When a sheet of Zn2PI in R3m (3 layers) is calculated with HSE06@PBE, the theoretical band gap is 1.91 eV.

We ran PBE+D3 on Mg8As4Br3Cl in R-3m and found that its theoretical band gap is 0.56 eV.

We ran HSE06@PBE on GeSiO4 in P-421m and found that its theoretical band gap is 4.96 eV.

When the Li-Au compound Li3Au in Fm-3m, no. 225 is calculated with DFT (PBEsol), the theoretical band gap is 0.00 eV.

We ran DFT (PBE) on the (100) surface plane of niobium monophosphide in I4_1md, no. 109 (film thickness 8.4 Å) and found that its theoretical band gap is 0.00 eV. Experimentally, bulk NbP (I41md) has a band gap of 0 eV (a metal, no gap).

We ran PBE0@PBE on orthorhombic germanium monoselenide and found that its theoretical band gap is 1.82 eV. In the lab, GeSe (Pnma) shows a band gap of 1.0 eV (single crystal, optical absorption).

When a sheet of TaS2 is calculated with revPBE, the theoretical band gap is 0.00 eV.

We ran HSE06@PBE on lead tin oxide (PbSnO2) in P2_1/m, no. 11 and found that its theoretical band gap is 1.20 eV.

We ran DFT (PBEsol) on the (11-20) surface plane of copper indium aluminum oxide (Cu2InAlO4) in R-3m, no. 166 (film thickness 6.1 Å) and found that its theoretical band gap is 0.37 eV.

We ran optB86b-vdW on ordered MoS0.25Te1.75 in Pm, no. 6 and found that its theoretical band gap is 0.00 eV.

We ran r²SCAN+rVV10 on zirconium sulfocarbide MAX phase in P6_3/mmc, no. 194 and found that its theoretical band gap is 0.00 eV. In experiments on Zr2CS (P63/mmc), the band gap is 0 eV (211 MAX phase, hexagonal, metallic, no gap).

When boron subphosphide in R-3m, no. 166 is calculated with HSE06 hybrid DFT, the theoretical band gap is 3.22 eV. In the lab, B6P (R-3m) shows a band gap of 3.4 eV (rhombohedral, 298 K, indirect).

We ran HSE06 hybrid DFT on PbSbAsO6 in P312, no. 149 and found that its theoretical band gap is 3.20 eV.

When a nanosheet of boron nitride in P-6m2, no. 187 (1-layer-thick film) is calculated with DFT (PBE), the theoretical band gap is 4.67 eV. When BN (P-6m2) is measured, the optical gap is 5.83 eV (film, 1 layer, UV-vis absorption).

We ran DFT (PBEsol) on a (111) slab of wolfram (roughly 7 angstroms thick) and found that its theoretical band gap is 0.00 eV.

When the (11-20) surface plane of ordered Cd0.5Zn0.5S in P3m1, no. 156 (film thickness 5.9 Å) is calculated with DFT-LDA, the theoretical band gap is 2.22 eV.